First-principles data

Formula; Space group; Case; Functional; Remark; Result; experiment
Ga3AlPAs3; Pmm2; +1.5% biaxial strain in the (001) plane, other dimensions held; PBEsol; doubtful; static dielectric constant κ 14.6; -
HfSn2S5Se; No. 8; [001] axis strained by -4.5%, remaining dimensions unchanged; rVV10; -; "energy relative to the unstrained structure 10.21 meV per atom; longitudinal stress in uniaxial tension (+) or compression (−) -3.290 GPa"; -
Ca2Pd4SiGeBi2; Amm2; -; r²SCAN; -; average DOS within approximately ±0.2 eV of the Fermi level 0.456 states/eV per atom; -
Ca3GeO; Imma; +2.25% biaxial strain in the (001) plane, other dimensions held; LDA; doubtful: the gap is so narrow that the bands may be crossed or inverted; calculated bandgap 0.03 eV; Ca3GeO (Imma): optical gap = 0.8 eV (from a Tauc plot for a direct gap, at room temperature, by diffuse reflectance, on a pressed powder)
SrAg2SeTe; No. 156; -; PBEsol; -; ΔEf -0.77 eV/atom; -
La3CuSnSe7; No. 173; under uniaxial strain of -3% in the [11-20] direction; r²SCAN; -; "unit-cell parameter c 6.577 Å; mass density 5.990 g/cm^3; mean nearest-neighbour distance 2.576 Å; shortest Sn–X distance (X in the first shell) 2.513 Å; maximum distance from Sn to its first-shell neighbors 2.545 Å; ⟨ε⊥⟩ 1.356 %"; unstrained La3CuSnSe7 (hexagonal, P63): a = 10.721, c = 6.277 Å, density = 6.1208 g/cm³ (calculated from X-ray cell)
YScGa2O4Se2; No. 107; -; HSE06; doubtful: it includes the strain energy of another functional's geometry; excess enthalpy over a mechanical mixture of P4mm YGaO2Se and P4mm ScGaO2Se -0.765 meV per atom; -
NiMoP2; No. 194; -; HSE06; -; ΔEf -0.66 eV/atom; -
V2IrC; R3m; +1% uniaxial strain along [11-20]; HSE06; -; mean atomic volume 11.2 A^3/atom; -
Pt3Cu2Ga; P2/m; -; MACE-MPA-0 (machine-learned potential); -; mean atomic volume 14.1 A^3/atom; -
CdSnAs2; P-4m2; -; PBEsol; -; ΔEf -0.06 eV/atom; CdSnAs2 (I-42d): formation enthalpy = -60.7 kJ/mol
SrCo2Al3; No. 191; -; SevenNet-l3i5 (machine-learned potential); -; lowest zone-center optical phonon frequency (negative if imaginary) 90.87 cm⁻¹; -
Mg2GaSi; No. 38; -; r²SCAN; -; "average DOS within approximately ±0.2 eV of the Fermi level 0.166 states/eV per atom; average Fermi velocity 9.800 10⁵ m/s; free-carrier plasma energy averaged over all directions 4.825 eV; orientationally averaged ρλ figure of merit 22.81 10⁻¹⁶ Ω m²"; -
calcium indium oxide; No. 227; -1.2% (001) biaxial strain; PBEsol; -; lowest zone-center optical phonon frequency (negative if imaginary) 87.81 cm⁻¹; -
La2Au4Zn3Cd; No. 21; -; MACE-MPA-0 (machine-learned potential); -; B0 72 GPa; -
Mn2CoPt9; No. 164; -; LDA; not the ground state; "average DOS within approximately ±0.4 eV of the Fermi level 1.100 states/eV per atom; spin polarisation in the vicinity of the Fermi level -7.28 %; highest spin magnetic moment among all atomic sites 3.521 μ_B"; -
Rb2TlInO4; No. 10; -1% (010) biaxial strain; r²SCAN+D3(BJ)-ATM; without LO-TO splitting; highest optical phonon frequency at Γ 475 cm⁻¹; -
post-perovskite calcium ruthenium trioxide; -; -; r²SCAN; -; B0 182 GPa; -
B2 CoFe; -; -; HSE12s; -; net magnetic moment μ 2.53 Bohr magnetons per atom; saturation moment per atom = 2.4 μB (nearly complete atomic order)
CdGe2O2Br2; No. 12; -; r²SCAN; doubtful: it includes the strain energy of another functional's geometry; ΔEf -1.09 eV/atom; -
LaRu2Ga3; P6/mmm; -; PET-MAD-S 1.6 (machine-learned potential); -; "c44 68.52 GPa; Voigt-Reuss-Hill Poisson ratio ν_VRH 0.309; polycrystalline longitudinal elastic wave velocity vl 4.627 km/s; polycrystalline transverse sound velocity 2.432 km/s; elastic-constant Debye temperature TD 309.8 K"; -
Mg2Al2Se3Te2; No. 164; -; rVV10; -; "Hill-averaged shear modulus GH 18.20 GPa; Hill-averaged Young's modulus 46.36 GPa; c11 76.20 GPa; c12 27.48 GPa; c13 13.77 GPa"; -
Cd4LaY; F-43m; -; PBEsol; -; ΔEf -0.33 eV/atom; -
Ga3AlAsBi3; No. 25; at the lattice parameters of Ga3AlAsSb3; vdW-DF3-opt2; -; average DOS within approximately ±0.2 eV of the Fermi level 0.044 states/eV per atom; -